DFT results

BaZn2 [Imma]; GGA-PBE; maximum first-shell Ba–neighbour separation r_max 4.562 Å
Na2IrO3 [C2/m]; GGA-PBE; total magnetic moment per atom 0.2 μ_B/atom
Bi8Te9 [R-3m], +1.5% uniaxial strain along [11-20]; PET-MAD-S 1.6+D3(BJ) (machine-learned potential); cell volume per atom 35 Å^3/atom [experiment: unstrained Bi8Te9 (R-3m): volume = 34.02 Å³/atom (diffraction)]
PbSnGe2 [P-4m2]; PET-OMat-S (machine-learned potential); E_form 0.2 eV atom⁻¹
CoPt2Ni [Cm], -0.5% uniaxial strain along [100]; GGA-PBE; total magnetic moment per atom 0.8 μ_B/atom
In3Bi [Fm-3m], on the lattice of Li3Bi; RPBE (remark: doubtful); near-Fermi-level density of states (DOS, window half-width ≈ 0.2 eV) 0.533 states/eV per atom; average Fermi velocity 10.88 10⁵ m/s
hexagonal Na3Sb [P63/mmc]; GGA-PBEsol (remark: without LO-TO splitting); highest-frequency Γ mode without LO–TO splitting 200 1/cm
GeCSe4 [Cc]; PW91; calculated band-gap energy 1.1 eV
PtNi3Si4 [P4/mmm]; r²SCAN; cell volume per atom 12 Å^3/atom
Pt; optB86b-vdW; bulk modulus B 268 GPa [experiment: bulk modulus = 288.4 GPa (extrapolated to 0 K)]
Mn2AuIn [P4/mmm]; GGA-PBE; cell parameter a 3.417 Å; c 5.920 Å; D_calc 10.13 g cm⁻³; average distance from each atom to its closest neighbor 2.777 Å; minimum distance from In to its nearest neighbors 2.898 Å; maximum first-shell In–neighbour separation r_max 2.960 Å
Ti3VSi4 [Pmmm], +2.4% uniaxial strain along [100]; GGA-PBEsol (remark: doubtful); strain energy E_s 3.579 meV atom⁻¹
InGaAlSb3 [Imm2]; PET-OMAD-S (machine-learned potential); E_form -0.1 eV atom⁻¹
TaWMo2 [P2/m], +2% biaxial strain in the (001) plane, other dimensions held; SevenNet-l3i5 (machine-learned potential); strain energy E_s 22.14 meV atom⁻¹; mean in-plane stress σ_∥ (positive = tensile) 10.22 GPa
PbSi3CGe3 [Pmm2], +2% biaxial strain in the (100) plane; GGA-PBE; near-Fermi-level density of states (DOS, window half-width ≈ 0.2 eV) 0.197 states/eV per atom
Na2Mg2GeSe [Pmm2]; PW91; near-Fermi-level density of states (DOS, window half-width ≈ 0.2 eV) 0.181 states/eV per atom